DFT results

At the r2SCAN level, Ti$_{3}$RhN (space group Cmcm) shows a reflectance (450 nm) of 46 %, a reflectance (550 nm) of 54 %, a reflectance (633 nm) of 56 % and a reflectance (650 nm) of 55 %. At the r2SCAN+rVV10 level, TlTeS$_{3}$ (space group C2/m) shows an electron mass (along b) of 0.23 m_e, an electron mass (at 2° from the normal to the bc plane) of 0.50 m_e and an electron mass (at 2° from c) of 2.4 m_e. According to r2SCAN+rVV10, K$_{2}$SbBr$_{5}$ (space group C2) has a computed least direct gap with spin-orbit coupling of 1.86 eV. According to r2SCAN, Ti3Ir4Al8 (space group Fm-3m) has an electrons per atom (filled shells, Ti 3d) of 2.9, a band centre from the Fermi level (filled shells, Ti 3d) of -2.08 eV, an electrons per atom (filled shells, Ir 5d) of 8.1, a band centre from the Fermi level (filled shells, Ir 5d) of -3.69 eV, an electrons per atom (filled shells, Al 3p) of 2.2 and a band centre from the Fermi level (filled shells, Al 3p) of -4.19 eV. At the r2SCAN level, RbK₂CmV₂O₈ (space group P3̄m1) shows an electron mass (in the ab plane) of 1.6 m_e and an electron mass (along c) of 4.1 m_e. At the r2SCAN level, Hf$_{2}$Pt$_{9}$Cu (space group P4/mmm) shows a permittivity at 633 nm (ε1) of 9.5 and a permittivity at 633 nm (ε2) of 39. According to r2SCAN, CaAu$_{2}$Sn$_{2}$ (space group P4/nmm) has a wavelength (dip in reflectance) of 620 nm and a reflectance (dip in reflectance) of 47 %. At the r2SCAN level, Cs$_{4}$PaO$_{5}$ (space group P$\bar{1}$) shows a volume of 23.9 Å³ per atom. According to r2SCAN, ordered ZrGa$_{1.5}$Al$_{1.5}$ (space group Pmmm) has an elastic constant (C44) of 51.0 GPa, an elastic constant (C55) of 55.6 GPa and an elastic constant (C66) of 65.0 GPa. According to r2SCAN, Y$_{2}$ScAuC (space group P4/mmm) has a bulk modulus of 93 GPa. According to r2SCAN+rVV10, Rb2EuMgBi2 (space group P-4m2) has an electron effective mass of 0.41 electron masses. According to r2SCAN, Y2CrPt3Ge4 (space group P-4m2) has a states at the Fermi level per eV per atom of its element (Y 4d) of 0.44, a states at the Fermi level per eV per atom of its element (Cr 3d) of 0.42, a states at the Fermi level per eV per atom of its element (Pt 5d) of 0.18, a states at the Fermi level per eV per atom of its element (Ge 4s) of 0.045 and a states at the Fermi level per eV per atom of its element (Ge 4p) of 0.23. At the r2SCAN level, In$_{5}$Bi (space group C2/m) shows a states at Fermi level with spin-orbit coupling of 0.48 per eV per atom. According to r2SCAN+U, La$_{2}$NiSnO$_{6}$ (space group R$\bar{3}$) has a distance to the next valence band of its spin of 0.23 eV. At the r2SCAN level, Ti$_{3}$Ni$_{4}$Ga (space group P4/mmm) shows a mean Bader basin volume (Ti) of 9.7 Å³, a mean Bader basin volume (Ni) of 15.1 Å³ and a mean Bader basin volume (Ga) of 14.2 Å³. At the r2SCAN level, copper thiophosphate (space group P$\bar{4}$3m) shows a reflectance (450 nm) of 35 %, a reflectance (550 nm) of 32 %, a reflectance (633 nm) of 27 % and a reflectance (650 nm) of 27 %. According to r2SCAN, CaIrZnGa (space group Cmc2$_{1}$) has a unscreened plasma energy of free electrons of 4.24 eV, a least unscreened plasma energy over polarisations of 1.85 eV, a lowest plasmon of 13.56 eV, a plasmonic quality −ε1/ε2 at 633 nm of 0.48, a sunlight absorbed by an opaque piece of 39 % and a daylight through a 10 nm film of 30 %. At the r2SCAN level, Ba2SiS8O28 (space group P21/c) shows an electrons per atom (filled shells, O 2p) of 4.8 and a band centre from the valence band top (filled shells, O 2p) of -3.30 eV. At the r2SCAN level, Mg$_{3}$PN (space group P2$_{1}$/m) shows a field gradient Vzz (P) of 0.90 ×10²¹ V/m², a field gradient's asymmetry (P) of 0.34, a field gradient Vzz (N) of 0.80 ×10²¹ V/m², a field gradient's asymmetry (N) of 0.63, a quadrupole coupling size (N) of 0.397 MHz and a highest NQR line (N) of 0.359 MHz. According to r2SCAN, Ti$_{4}$Nb$_{3}$Pd (space group Pmmm) has a largest spin moment within a sphere of 0.73 μB. According to r2SCAN, BaSrAl2Si2 (space group P-3m1) has a mean Bader basin volume (Ba) of 29.4 Å³, a mean Bader basin volume (Sr) of 20.6 Å³, a mean Bader basin volume (Al) of 15.2 Å³ and a mean Bader basin volume (Si) of 39.0 Å³. According to r2SCAN, LaY$_{4}$Pd$_{5}$ (space group P4/mmm) has a plasma frequency of 5.03 eV, a rms Fermi velocity of 5.88 ×10⁵ m/s, a resistivity times mean free path of 12.0 ×10⁻¹⁶ Ω m², a lowest plasma frequency of 3.88 eV, a highest plasma frequency of 5.52 eV and a resistivity times mean free path along best axis of 10.0 ×10⁻¹⁶ Ω m². At the r2SCAN level, ScAu$_{3}$Al (space group C2/m) shows an interband ε2 (0.5 eV) of 39, an interband ε2 (0.75 eV) of 32, an interband ε2 (1 eV) of 31, an interband ε2 (1.25 eV) of 32, an interband ε2 (1.5 eV) of 28 and an interband ε2 (2 eV) of 23. According to r2SCAN+rVV10, Rh2Te2IBr (space group Cm) has an electron mass within layers of 0.37 m_e, an electron density of states mass of 1.2 m_e, an effective density of conduction states at 300 K of 3.3e+19 per cm³, a distance to the next conduction band of 0.32 eV, a hole mass of 0.99 m_e and a hole mass within layers of 1.5 m_e. At the r2SCAN level, Ni21Si2B6 (space group Fm-3m) shows a nearest neighbours (Ni–B) of 2.05 Å, a nearest neighbours (Ni–Si) of 2.31 Å and a nearest neighbours (Ni–Ni) of 2.37 Å. According to r2SCAN, Cu$_{2}$PdSnSe$_{4}$ (space group I$\bar{4}$2m) has a mean interband ε2 from 800 to 2500 nm of 15. According to r2SCAN+rVV10, Cs$_{4}$Zr$_{3}$Se$_{14}$ (space group C2/c) has a volume of 31.9 Å³ per atom. In the lab, it shows a volume of 31.93 Å³/atom (153 K, diffraction). According to r2SCAN, InGa$_{2}$Sn (space group Cmcm) has an interband ε2 (3 eV) of 7.9 and an interband ε2 (5 eV) of 1.8. At the r2SCAN level, BaSrZnGe (space group F-43m) shows a states at the Fermi level per eV per atom of its element (Ba 5d) of 0.049, a states at the Fermi level per eV per atom of its element (Sr 4d) of 0.037, a states at the Fermi level per eV per atom of its element (Zn 3d) of 0.00, a states at the Fermi level per eV per atom of its element (Ge 4s) of 0.014 and a states at the Fermi level per eV per atom of its element (Ge 4p) of 0.079. According to r2SCAN+rVV10, K$_{2}$TlS$_{2}$ (space group Cmc2$_{1}$) has a volume of 29.2 Å³ per atom. At the r2SCAN level, BaNi$_{2}$Ge$_{2}$ (space group C2/m) shows a states at the Fermi level of 0.37 per eV per atom. At the r2SCAN level, Y$_{2}$Re$_{3}$Si$_{5}$ (space group P4/mnc) shows a plasma frequency of 1.96 eV, a rms Fermi velocity of 2.69 ×10⁵ m/s, a resistivity times mean free path of 37.2 ×10⁻¹⁶ Ω m², a lowest plasma frequency of 1.18 eV, a highest plasma frequency of 2.97 eV and a resistivity times mean free path along best axis of 17.6 ×10⁻¹⁶ Ω m².